Q: What does vdW-DF3-opt2 give for C28H16N2 in C2/c, No. 15 (remark: doubtful: the cell isn't fully relaxed)?
A: The calculated lowest direct bandgap is 1.508 eV.

Task: estimate the HSE06 hybrid DFT result for Ba3HfSnO7 in I4mm.
Answer: calculated lowest direct bandgap 4.757 eV

Task: estimate the HSE06@PBE result for LaYAl2O6 in Imm2 (at 12 GPa).
Answer: calculated lowest direct bandgap 5.966 eV

As measured, unstrained Li3VO4 (Pmn21) has an optical gap of 3.87 eV (single crystal, UV-visible transmission edge).
Task: estimate the HSE06 hybrid DFT result for Li3VO4 in P2/c (-1% uniaxial strain along [010]).
Answer: calculated lowest direct bandgap 3.874 eV, E(ε) − E(0) 0.522 meV/atom and uniaxial stress (tension positive) -1.699 GPa

Task: estimate the r2SCAN meta-GGA result for ZrAu3NaTe4 in P-42m, No. 111 (biaxial ε_∥ = -1.2%, (100) plane).
Answer: calculated lowest direct bandgap 0.994 eV

Q: What does HSE06+D3 give for AlBrI2 in P-1, No. 2 (pressurized to 2 GPa)?
A: The calculated lowest direct bandgap is 3.886 eV.

Q: What does HSE06@PBE give for GeSi13 in Cm, No. 8 (pressurized to 1 GPa)?
A: The calculated lowest direct bandgap is 1.290 eV.

Task: estimate the r2SCANh result for C6H6AlIO2 in P-1, No. 2 (pressurized to 0.5 GPa).
Answer: calculated lowest direct bandgap 4.033 eV

Task: estimate the r2SCAN meta-GGA result for SiGe in P-4m2 (+1.5% biaxial strain in the (100) plane).
Answer: calculated lowest direct bandgap 0.607 eV

Task: estimate the r2SCAN+D4 result for C2H2N6O4 in P21/c (at 1.5 GPa).
Answer: calculated lowest direct bandgap 3.381 eV

Task: estimate the SCAN+rVV10 result for Sn3SbO4F3 in R3, No. 146.
Answer: calculated lowest direct bandgap 3.346 eV

Task: estimate the M08-SO result for AlAuO2 in Pna21, No. 33 (cell parameters taken from AgAlO2).
Answer: calculated lowest direct bandgap 5.268 eV